Computed values

Task: estimate the r2SCAN result for the Pd7 Se4 (120) surface (P2<sub>1</sub>2<sub>1</sub>2) (slab: large).
Answer: ΔE<sub>ads</sub>(CO) at the r²SCAN level -1.347 eV

Q: What does r2SCAN+rVV10 give for LuSc2 (Cmcm)?
A: The maximum local magnetic moment is 0.46 μ_B, the saturation magnetic polarisation J<sub>s</sub> is 0.29 T, the absolute spin polarisation at the Fermi level is 11 % and the lowest energy among non-FM spin configurations, referenced to FM is 11 meV per magnetic atom.

Task: estimate the r2SCAN result for the (0001) surface of YMg2Si2 (P-3m1).
Answer: work function φ 3.61 eV

Q: What does r2SCAN+rVV10 give for Nd2N (R-3m)?
A: The bulk modulus B is 63 GPa.

Task: estimate the r2SCAN result for F48 Ga1 Ir7 Mg8 (R-3).
Answer: mean atomic volume 12.4 Å³ per atom

Task: estimate the r2SCAN result for Li3Cu7P4 (C2/m).
Answer: mean atomic volume 13.3 Å³ per atom

Q: What does r2SCAN+rVV10 give for KCuHfTe3 (P21/m)?
A: The calculated density is 6.27 g/cm^3, the formation energy with respect to competing phases is -31 meV per atom and the atomization energy per atom is 4.11 eV per atom.

Task: estimate the r2SCAN+rVV10 result for Cu7Au (P4/mmm).
Answer: net magnetic moment μ 0.00 μ_B/atom

Q: What does r2SCAN give for the Ga1 Lu1 O4 Zn1 (10-11) surface (R3m)?
A: The surface formation energy is 1.08 J/m^2.

Task: estimate the r2SCAN+U result for Ir1 Ni15 O48 Sr16 (P-1).
Answer: calculated density 5.57 g/cm^3 and formation energy with respect to competing phases 33 meV per atom

Task: estimate the r2SCAN result for the (011) surface of beta-Al2TiO5 (Cmcm).
Answer: surface formation energy 0.98 J/m^2

Task: estimate the r2SCAN+U result for interstitial oxygen in Fe11 O12 (P-1).
Answer: binding energy E<sub>b</sub> of one inserted O atom -0.54 eV, partial atomic volume of a single added O atom 22.4 Å³ and O-induced change in net cell magnetic moment (one atom added) 0.00 μ_B

Q: What does r2SCAN+U give for the (01-12) surface of CrF3 (R-3c)?
A: The surface formation energy is 0.99 J/m^2.

Q: What does r2SCAN give for IrCu2 (C2/m)?
A: The mean atomic volume is 12.6 Å³ per atom.

Task: estimate the r2SCAN result for Ba8 Nb7 O28 W1 (P1) (remark: the magnetic order is undecided).
Answer: net magnetic moment μ 0.02 μ_B/atom

Q: What does r2SCAN give for Cu1 Li1 O2 (C2/m)?
A: The net magnetic moment μ is 0.00 μ_B/atom.

Q: What does r2SCAN+rVV10 give for Ra1 Se3 Ta1 (P6<sub>3</sub>/mmc)?
A: The formation energy per atom is -1.53 eV per atom.

Q: What does r2SCAN give for the Ca1 O6 Ru1 Sr1 Y1 (001) surface (Pc)?
A: The surface formation energy is 1.19 J/m^2.

Q: What does DD-r2SCANH give for Ca8Ti15SiO40 (Cm)?
A: The calculated E<sub>g</sub> is 5.59 eV.

Task: estimate the r2SCAN+rVV10 result for C1 N2 Pb1 (R-3m).
Answer: net magnetic moment μ 0.00 μ_B/atom

Q: What does r2SCAN give for B1 K1 Mg1 O3 (P2<sub>1</sub>3)?
A: The electronic part of the relative permittivity at the r²SCAN level is 2.37.

Q: What does r2SCAN give for Ge1 Ho1 Si1 (Cmcm)?
A: The calculated density is 7.21 g/cm^3, the formation energy with respect to competing phases is 57 meV per atom and the density of states at the Fermi level is 0.39 per eV per atom.

Q: What does r2SCAN give for interstitial H in HfCoGa5 (P4/mmm)?
A: The binding energy E<sub>b</sub> of one inserted H atom is -0.85 eV, the partial atomic volume of a single added H atom is 2.6 Å³ and the H-induced change in net cell magnetic moment (one atom added) is 0.00 μ_B.

Q: What does r2SCAN+rVV10 give for Y2PI2 (R-3m)?
A: The formation energy per atom is -1.77 eV per atom.

Q: What does r2SCAN+U give for Mg1 Mn1 Ni1 O12 Ti4 Zn1 (P1)?
A: The maximum local magnetic moment is 4.11 μ_B, the saturation magnetic polarisation J<sub>s</sub> is 0.00 T and the lowest energy among non-FM spin configurations, referenced to FM is -2 meV per magnetic atom.

Q: What does r2SCAN give for the Ca16 Fe1 O32 Si7 (101) surface (P1)?
A: The surface formation energy is 1.02 J/m^2.

Task: estimate the r2SCAN+rVV10 result for Ag2 C4 N4 S4 Zn1 (C2/c).
Answer: shear elastic modulus 8 GPa and Young's modulus of elasticity 20 GPa

Q: What does r2SCAN give for As4 Ca1 Cu2 La2 Pb2 (P-3m1)?
A: The calculated E<sub>g</sub> is 0.00 eV.

Q: What does r2SCAN+rVV10 give for Ba1 O4 Pb3 (P-62c)?
A: The calculated density is 8.42 g/cm^3, the formation energy with respect to competing phases is -13 meV per atom and the atomization energy per atom is 4.58 eV per atom.

Task: estimate the r2SCAN result for Ga1 La2 Ni1 Si2 (Pmm2).
Answer: formation energy per atom -0.81 eV per atom

Q: What does r2SCAN, Reuss's bound at 300 K give for Nd2Zr2O7 (Fd-3m)?
A: The Reuss bulk modulus K<sub>R</sub> at 300 K (r2SCAN) is 167.5 GPa.
When Nd2Zr2O7 (Fd-3m) is measured, the bulk modulus is 145 GPa (powder, high-pressure X-ray diffraction).

Q: What does HSE06 give for CaBiO2Cl (P21/m)?
A: The calculated smallest valence-to-conduction band separation at the same k-point is 4.94 eV.